Calculated properties

[LDA] Pd2Te2SeS (Pm, No. 6): energy of formation = -0.4 eV per atom
[PBEsol] RaCu2Cl6 (Immm, No. 71): energy of formation = -1.2 eV per atom
[HSE06] Sr3MgIn2 (P4/mmm, No. 123): energy of formation = -0.3 eV per atom
[PET-OMat-S (machine-learned potential)] Mn6InGaC2 (Fm-3m): energy of formation = -0.1 eV per atom
[RPA@r²SCAN] WMoRu2 (I4/mmm, No. 139): energy of formation = 0.1 eV per atom
[MS-PBEl] Zr4NiCu (I422, No. 97): energy of formation = -0.2 eV per atom
[r²SCAN] ScInW2O8 (P-3m1, No. 164): energy of formation = -2.5 eV per atom
[LDA] Pt2CuZn (P4/mmm, No. 123): energy of formation = -0.4 eV per atom
[r²SCAN+SOC] Ba4H4At3I (I4mm): energy of formation = -1.3 eV per atom
[SCAN+rVV10] Te4As3PSe2 (Cm, No. 8): energy of formation = 0.0 eV per atom
[WC] CaCl4 (P-1, No. 2) (remark: doubtful: it includes the strain energy of another functional's geometry): energy of formation = -1.5 eV per atom
[PBEsol] LuAlTa2O8 (Cmmm, No. 65): energy of formation = -3.1 eV per atom
[r²SCAN] CaGeAs2 (I-42d): energy of formation = -0.6 eV per atom
[LDA] Ta3C2S (P6_3/mmc, No. 194): energy of formation = -0.8 eV per atom
[r²SCAN] VMn3Sn2C2 (P3m1): energy of formation = -0.1 eV per atom
[HSE06] Ni2CuAl (P4/mmm, No. 123): energy of formation = -0.4 eV per atom [experiment: Ni2CuAl (alloy, Pm-3m): formation enthalpy -0.4032 eV/atom (high-temperature direct reaction calorimetry)]
[HSE06] ScAgS2 (P-421m): energy of formation = -1.4 eV per atom
[PBEsol] CaAuAlSi2 (I-4m2, No. 119): energy of formation = -0.4 eV per atom
[MACE-MPA-0 (machine-learned potential)] HfZrGe2O8 (I-4m2, No. 119): energy of formation = -2.7 eV per atom
[r²SCAN+D3(BJ)-ATM] scandium(III) selenide (P2_1/m, No. 11): energy of formation = -2.0 eV per atom
[r²SCAN] Ti2Sn2O7 (C2/m, No. 12): energy of formation = -2.4 eV per atom
[r²SCAN+SOC] KNaSnF6 (P312): energy of formation = -2.9 eV per atom
[HSE06] Ba2CaMgN8 (C2, No. 5): energy of formation = -0.2 eV per atom
[optB88-vdW] KIrS2 (R-3m, No. 166): energy of formation = -0.7 eV per atom